Computed values

1. tetragonal yttrium orthoniobate (I4$_1$/amd, no. 141): N12-SX calculated energy gap 5.95 eV [experiment: YNbO4 (C2/c): band gap = 4.1 eV (powder, absorption edge and luminescence excitation)]
2. tetragonal HfRhPtGa (I$\bar{4}$m2, no. 119): r2SCAN calculated energy gap 0.00 eV
3. monoclinic TiPt$_2$Se$_5$Te (Cm, no. 8), on the lattice of ZrPt2Se5Te: evGW@r2SCAN calculated energy gap 1.06 eV
4. trigonal YAgSeS (P3m1, no. 156), +1% biaxial strain in the (0001) plane: HSE06 calculated energy gap 2.64 eV
5. ZnAl2Se3Te (P1): HSE06 calculated energy gap 2.77 eV
6. trigonal GaAlTeS (P3m1, no. 156), -0.8% biaxial strain in the (0001) plane: r2SCAN+rVV10 calculated energy gap 1.08 eV
7. RbKAuAs (P21/m), -0.75% biaxial strain in the (010) plane: r2SCAN calculated energy gap 1.21 eV
8. cubic Mg$_6$SnO$_8$ (Fm$\bar{3}$m, no. 225): DD-RSH-CAM calculated energy gap 7.55 eV
9. B1 burnt lime, +4.5% shear strain between [110] and [001]: HSE06 calculated energy gap 5.17 eV [experiment: unstrained CaO (Fm-3m): band gap = 7.0 eV]
10. trigonal Dy$_2$CN$_2$O$_2$ (P$\bar{3}$m1, no. 164), on the lattice of La2CN2O2: HSE06 calculated energy gap 0.00 eV
11. hexagonal boron(III) bromide (P6$_3$/m, no. 176): r2SCAN+D3(BJ) calculated energy gap 4.09 eV
12. monoclinic hafnium trisulphide (P2$_1$/m, no. 11): DD-PBE0 calculated energy gap 1.90 eV [experiment: optical gap = 2.8 eV (ZrSe3 type, optical absorption)]
13. Sr3ZnO (Pm-3m), on the lattice of Ca3ZnO: rMS-RPBEl calculated energy gap 0.00 eV
14. AgTlSe2O8 (C2/m): TASK calculated energy gap 0.72 eV
15. tetragonal MgCoGa (I4mm, no. 107): HISS calculated energy gap 0.00 eV
16. rhombohedral Ga$_2$Al$_2$BP$_5$ (R3m, no. 160): HSE06 calculated energy gap 1.58 eV
17. rhombohedral Mg$_3$Ga$_2$O$_6$ (R3m, no. 160): evGW0@r2SCAN calculated energy gap 4.78 eV
18. trigonal AgCu$_3$Pt$_2$ (P3m1, no. 156): sX-LDA calculated energy gap 0.00 eV
19. cubic TiAuIn (F$\bar{4}$3m, no. 216), on the lattice of HfAuIn: HSE06 calculated energy gap 0.67 eV
20. Ag₄CuGaAs (P4/mmm, no. 123): HSE06 (remark: doubtful: it relaxed to a cell whose proportions differ from the given one's by over 8%) calculated energy gap 0.00 eV
21. orthorhombic Mg$_3$Zr (Cmmm, no. 65): BLYP calculated energy gap 0.00 eV
22. Mg3ZnO4 (Pmmm): DD-RSH-CAM calculated energy gap 6.70 eV
23. PbP2O6 (C2/m): HSE06 calculated energy gap 5.62 eV
24. Ga2Al2N3As (Cmm2), on the lattice of Ga2Al2N3P: HSE06 calculated energy gap 0.31 eV
25. trigonal RbHgScF$_6$ (P312, no. 149), +2.4% uniaxial strain along [11-20], other dimensions held: LDA calculated energy gap 3.32 eV
26. orthorhombic dilithium oxide (Pnma, no. 62), +1.2% biaxial strain in the (001) plane: PBEsol calculated energy gap 5.54 eV [experiment: unstrained Li2O (Fm-3m): optical gap = 6.6 eV (optical absorption)]
27. tetragonal CdHgZn$_2$S$_4$ (P$\bar{4}$2m, no. 111), +5.4% shear strain between [110] and [001]: LDA calculated energy gap 0.68 eV
28. InGaP2 (P3m1), -0.75% uniaxial strain along [1-100]: DSH calculated energy gap 1.54 eV [experiment: unstrained Ga0.5In0.5P (alloy, F-43m): band gap = 1.9 eV (298 K, direct, random alloy (disordered Ga/In))]
29. orthorhombic WSnO$_4$ (Pnna, no. 52): vdW-DF3-opt2 calculated energy gap 1.67 eV [experiment: band gap = 1.7 eV (α (orthorhombic), indirect, approximate)]
30. rhombohedral CsRbK$_2$BeAs$_2$ (R3m, no. 160): r2SCAN calculated energy gap 1.09 eV
31. orthorhombic ScInO$_3$ (Pnma, no. 62): rev-vdW-DF2 calculated energy gap 2.97 eV
32. monoclinic Mn$_2$Fe$_2$PdPt (P2/m, no. 10), on the lattice of Mn2Fe2PdNi: vdW-DF-cx calculated energy gap 0.00 eV